DFT results

With r2SCAN+rVV10, we obtain for NH4K6Na4Be6In4AlF30 (R3m) an average volume per atom of 12.9 Å³ per atom. Calculations on Fe3Cr3W8N16 (R-3m) with r2SCAN yield an average volume per atom of 10.1 Å³ per atom. Calculations on Zr6CCl12 (R-3) with r2SCAN yield an average volume per atom of 23.3 Å³ per atom. Calculations on NaCaTiTaO6 (P-1) with r2SCAN yield an average volume per atom of 11.4 Å³ per atom. Calculations on zinc-blende AlAs (F-43m) with HSEsol yield an average volume per atom of 22.6 Å³ per atom. Experiment gives it a volume of 22.67 Å³/atom (diffraction). Calculations on BiTe2 (P-3m1) with rev-vdW-DF2 yield an average volume per atom of 33.7 Å³ per atom. Calculations on Pt4CuInBi3 (P-6m2) with r2SCAN yield an average volume per atom of 20.7 Å³ per atom. With r2SCAN, we obtain for Ga2Ti2O7 (I4/m) an average volume per atom of 11.3 Å³ per atom. With r2SCAN+rVV10, we obtain for BiInO2 (P6_3/mmc) an average volume per atom of 16.6 Å³ per atom. With r2SCAN, we obtain for silver indium telluride (AgInTe2) (R3m) an average volume per atom of 34.4 Å³ per atom. Experiment gives AgInTe2 (I-42d) a volume of 33.02 Å³/atom (diffraction). With HSE06+D3, we obtain for NaAlGe3 (Pnma) an average volume per atom of 20.4 Å³ per atom. With r2SCAN+U, we obtain for LiCr(SeO3)2 (P3) an average volume per atom of 13.0 Å³ per atom.